- tetragonal RbCuO [I4/mmm, No. 139], conduction electrons: r2SCAN + spin-orbit coupling maximum power factor divided by relaxation time at 300 K 5.4 ×10¹⁰ W/(m K² s), maximum power factor divided by relaxation time at 600 K 16 ×10¹⁰ W/(m K² s), maximum power factor divided by relaxation time at 900 K 26 ×10¹⁰ W/(m K² s)
- monoclinic Ba₂ZnO₃ [C2/c, No. 15], free holes: HSE06 + spin-orbit coupling S at carrier concentration 1e+18 cm⁻³ and T = 900 K 797 μV/K, S at carrier concentration 1e+19 cm⁻³ and T = 900 K 598 μV/K, S at carrier concentration 1e+20 cm⁻³ and T = 900 K 400 μV/K, S at carrier concentration 1e+21 cm⁻³ and T = 900 K 201 μV/K
- chalcopyrite InGaSb₂, at 600 K: r2SCAN+rVV10 median mean free path of heat-carrying phonons 170 nm, median heat-carrier speed 2.1 km/s, median lifetime of the phonons responsible for heat conduction 76 ps
- monoclinic La₂CoHfO₆ [P2₁/c, No. 14], at 300 K: r2SCAN+U 100 × F_cubic/F_harmonic at classical thermal displacements 15, Γ_4ph as a percentage of Γ_total for heat-carrying phonons 6, 100 × κC/(κP + κC) 11
- monoclinic LiHoO₂ [P2₁/c, No. 14], conduction electrons: hybrid DFT (HSE06) S at carrier concentration 1e+18 cm⁻³ and T = 900 K -538 μV/K, S at carrier concentration 1e+19 cm⁻³ and T = 900 K -341 μV/K, S at carrier concentration 1e+20 cm⁻³ and T = 900 K -159 μV/K
- rhombohedral MgHgO₂ [R-3m, No. 166], free holes: HSE06 + spin-orbit coupling S at carrier concentration 1e+18 cm⁻³ and T = 600 K 762 μV/K, S at carrier concentration 1e+19 cm⁻³ and T = 600 K 564 μV/K, S at carrier concentration 1e+20 cm⁻³ and T = 600 K 369 μV/K, S at carrier concentration 1e+21 cm⁻³ and T = 600 K 193 μV/K
- La2MgGa7 [P-4m2]: DFT (r2SCAN) ħΩ_p 4.3 eV, rms Fermi velocity 0.52 ×10⁶ m/s, logarithmic average phonon frequency ω_log 11 meV, Allen–Dynes root-mean-square phonon frequency ω2 14 meV, electron-phonon coupling constant λ times mean square phonon energy 150 meV², energy below which phonons contribute 50% of the EPC constant λ 11 meV
- La2CuCoO6 [R-3]: r2SCAN+U E_f -2.45 eV per atom
- BaNd2ZnO5 [I4/mcm]: DFT (r2SCAN) (remark: 4f levels left out) energy above hull (E_hull) 0.0 meV/atom, calculated density 7.16 g/cm3
- double perovskite Sr₂CrSbO₆ [I4/m, No. 87]: r2SCAN+U (remark: without LO-TO splitting) highest phonon wavenumber at q = 0 (without LO–TO splitting) 795 1/cm
- orthorhombic AgTaO(SeO₃)₂ [Cmcm, No. 63]: r2SCAN+rVV10 maximum phonon frequency 947 1/cm
- monoclinic CuTaO₃ [C2/m, No. 12], free holes: r2SCAN + spin-orbit coupling (remark: The undoped crystal's own electrons and holes change the coefficient by 10 μV/K or more up to 10¹⁸ per cm³ at 900 K, and the second set's often at heavier doping and lower temperature too. Those values hang on the gap, and on giving electrons and holes the same relaxation time. r2SCAN usually makes a gap too narrow. HSE06 gives these bands a gap of 2.84 eV; The holes are so heavy that they may hop rather than move in bands, which the calculation assumes) S at carrier concentration 1e+18 cm⁻³ and T = 900 K 830 μV/K, S at carrier concentration 1e+19 cm⁻³ and T = 900 K 651 μV/K, S at carrier concentration 1e+20 cm⁻³ and T = 900 K 452 μV/K, S at carrier concentration 1e+21 cm⁻³ and T = 900 K 251 μV/K
- rhombohedral GdBiO₃ [R-3, No. 148]: DFT (r2SCAN) energy above hull (E_hull) 81 meV/atom, cohesive energy 5.42 eV per atom, calculated density 8.66 g/cm3, formation energy with SOC -2.362 eV per atom
- KLa2TaO6 [C2/m]: DFT (r2SCAN) isochoric specific heat capacity (298 K) 0.343 J/(g K)
- AgGa5S8 [P-42m]: DFT (r2SCAN) maximum longitudinal piezoelectric coefficient e33* 0.14 C m⁻², largest longitudinal piezoelectric modulus d 2.6 pC/N, maximum shear piezoelectric coefficient d 5.6 pC/N, absolute hydrostatic piezoelectric constant dh 0.0 pC/N, longitudinal g_max 33.7 mV m/N, largest squared electromechanical coupling coefficient for thickness vibration 0.3 %
- monoclinic Mg₂B₂O₅ (dimagnesium diborate) [P2₁/c, No. 14]: DFT (r2SCAN) energy above hull (E_hull) 0.0 meV/atom, cohesive energy 6.18 eV per atom, calculated density 2.92 g/cm3 [experimental value: density = 2.91 g/cm³ (suanite, calculated from X-ray cell)]
- orthorhombic Mg₂CdZn₂Se₅ [Imm2, No. 44], at 300 K: r2SCAN+rVV10 lattice thermal conductivity (κl) along [100] 8.0 W m-1 K-1, b-direction phonon thermal conductivity kph 5.0 W m-1 K-1, lattice thermal conductivity along the c axis 6.6 W m-1 K-1
- monoclinic BaCoTeO₅ [C2/c, No. 15]: r2SCAN+U shortest Te–O bond length 1.92 Å, shortest Co–O bond length 1.97 Å, shortest Ba–O bond length 2.64 Å
- BaMg(CO3)2 [R-3c]: hybrid DFT (HSE06) high-frequency relative permittivity 2.63, refractive index n 1.62, Δn 0.166, reflectance in the transparent region below the gap 0.056, high-frequency polarizability α∞ 10.3 Å³ per formula unit [experimental value: refractive index = 1.694 (at 589 nm, in the basal plane, 298 K, immersion)]
- orthorhombic BaP₄Te₂ [Pnma, No. 62], free holes: HSE06 + spin-orbit coupling S at carrier concentration 1e+18 cm⁻³ and T = 300 K 583 μV/K, S at carrier concentration 1e+19 cm⁻³ and T = 300 K 386 μV/K, S at carrier concentration 1e+20 cm⁻³ and T = 300 K 193 μV/K, S at carrier concentration 1e+21 cm⁻³ and T = 300 K 36 μV/K
- Ti3TaN4 [Pm-3m]: PBEsol + spin-orbit coupling ħΩ_p 8.5 eV, rms Fermi velocity 0.80 ×10⁶ m/s, logarithmic average phonon frequency ω_log 27 meV, Allen–Dynes root-mean-square phonon frequency ω2 36 meV, electron-phonon coupling constant λ times mean square phonon energy 1300 meV², energy below which phonons contribute 50% of the EPC constant λ 24 meV
- orthorhombic AgScHfS₄ [Imma, No. 74], at 600 K: DFT (r2SCAN) median mean free path of heat-carrying phonons 21 nm, median heat-carrier speed 2.0 km/s, median lifetime of the phonons responsible for heat conduction 9.2 ps
- DyZn2 [Imma]: DFT (r2SCAN) maximum phonon frequency 207 1/cm, average phonon frequency 122 1/cm, first-moment Debye temperature 233 K, largest phonon band gap 0 1/cm, vibrational zero-point energy 22.6 meV/atom, isochoric specific heat capacity (298 K) 0.247 J/(g K)
- HfTi2Pd4As4 [Pm]: HSE06 + spin-orbit coupling 300 K intrinsic carrier concentration 1.8e+20 cm^-3, 600 K intrinsic carrier concentration 2.4e+20 cm^-3, 900 K intrinsic carrier concentration 3.4e+20 cm^-3
- orthorhombic RbDy₂CuSe₄ [Cmcm, No. 63]: r2SCAN+rVV10 and r2SCAN conduction-band Fröhlich electron–phonon coupling constant 1.81, electron polaron stabilization energy 41 meV, electron polaron effective mass 0.94 m₀, Fröhlich electron-phonon coupling parameter for holes 1.72, polaron binding energy Ep (holes) 39 meV, polaron effective mass mp* (holes) 0.85 m₀
- orthorhombic CdGaON [Pca2₁, No. 29], at 300 K: DFT (r2SCAN) κL 14 W m-1 K-1, κL (isotopically pure) 15 W m-1 K-1, phonon thermal conductivity for a grain size of 100 nm 6.9 W m-1 K-1, phonon thermal diffusivity 5.8 mm²/s, constant-volume heat capacity 2.41 MJ/(m³ K), mode-heat-capacity-weighted average anharmonic linewidth as a percentage of frequency 0.96
- hexagonal BaP [P-62m, No. 189], at 300 K: r2SCAN+rVV10 lattice thermal conductivity (κl) along [100] 2.5 W m-1 K-1, b-direction phonon thermal conductivity kph 2.5 W m-1 K-1, lattice thermal conductivity along the c axis 2.6 W m-1 K-1
- monoclinic BiScO₄ [P2/c, No. 13]: DFT (r2SCAN) vibrational frequency with the highest IR intensity 366 1/cm, integrated IR intensity (strongest peak) 1014 km/mol, total infrared absorption intensity 6171 km/mol, highest polar LO phonon frequency 689 1/cm
- orthorhombic Ho₂AlSi₂ [Immm, No. 71]: DFT (r2SCAN) ħΩ_p 4.1 eV, rms Fermi velocity 0.53 ×10⁶ m/s, N_↑(EF) + N_↓(EF) 0.45 per eV per atom, λe-ph 0.38, λtr 0.38, median phonon energy weighted by α_tr²F(ω)/ω 23 meV
- gillespite II (BaFeSi₄O₁₀): r2SCAN+U and HSE06 maximum longitudinal piezoelectric coefficient e33* 0.06 C m⁻², largest longitudinal piezoelectric modulus d 1.2 pC/N, maximum shear piezoelectric coefficient d 6.2 pC/N, absolute hydrostatic piezoelectric constant dh 0.0 pC/N, largest squared electromechanical coupling coefficient for thickness vibration 0.1 %, k²_max (thickness-shear mode) 0.6 %
- monoclinic Sr₃Ga₂As₄ [C2/c, No. 15]: r2SCAN+rVV10 and r2SCAN average ħω_LO 23 meV
- β-manganese(IV) oxide: r2SCAN+U rms vibrational amplitude of manganese along a single axis at T = 298 K 0.050 Å, rms vibrational amplitude of oxygen along a single axis at T = 298 K 0.066 Å